DFT results

ordered Ba0.5Sr0.5ZrO3 in I-42m was studied in SevenNet-l3i5 (machine-learned potential), where its cell volume per atom equals 14.9 Å³ per atom.
Within PBE+U, MnV2SnO6 (manganese vanadium tin oxide) in P2_1/m is found to have a highest spin moment of any atom of 4.610 μB.
rock-salt CaO was studied in PBE, where its cell volume per atom equals 14.2 Å³ per atom. In the lab, it shows a volume of 13.92 Å³/atom (300 K, diffraction).
Within WC, Sc3InGa2N6 (scandium indium gallium nitride) in P3m1 (biaxially strained by -2.4% in the (0001) plane) is found to have a computed direct band gap of 1.329 eV.
Within r2SCAN, Co2IrPd2Si5 in P4mm (at 9 GPa) is found to have a cell volume per atom of 11.9 Å³ per atom.
Within PBEsol, TaNb2C3 (tantalum niobium carbide) in P-6m2 (biaxially strained by +1.2% in the (0001) plane) is found to have a lattice constant a of 3.730 Å, a lattice constant c of 13.13 Å, a ρ of 8.459 g/cm3, an average nearest-neighbor distance of 2.153 Å, a shortest Nb–neighbor distance in the first coordination shell of 2.153 Å and a first-shell Nb bond distance (max.) of 2.195 Å.
Al2B4N5Sb in P3m1 was studied in PBE+D3(BJ), where its ρ equals 4.031 g/cm3, its average nearest-neighbor distance equals 1.763 Å, its lattice constant a equals 2.711 Å, its lattice constant c equals 18.71 Å and its mean distance between the antimony site and the 3 closest atoms equals 2.471 Å.
Nb2Ta3 in I4/mmm (on the lattice of Nb2W3) was studied in r2SCAN, where its computed band gap Eg equals 0.00 eV.
Within MACE-MPA-0 (machine-learned potential), rock-salt ZrS is found to have a G_VRH of 40.18 GPa, an E_Hill of 109.8 GPa, a stiffness matrix element C11 of 288.2 GPa, a stiffness matrix element C12 of 60.81 GPa and a stiffness matrix element C44 of 16.46 GPa.
Within LAK, InAlO3 in R3c (on the lattice of ScAlO3) is found to have a conduction-band effective mass of 0.33 m_e.
intermetallic RhCo in P-6m2 (biaxially strained by +2.4% in the (10-10) plane) was studied in SevenNet-l3i5 (machine-learned potential), where its lowest zone-center optical phonon frequency (negative if imaginary) equals 113.2 1/cm.
BiTaSe4 in Cmmm was studied in MACE-MPA-0 (machine-learned potential) (remark: without LO-TO splitting), where its highest phonon wavenumber at q = 0 (without LO–TO splitting) equals 216 1/cm.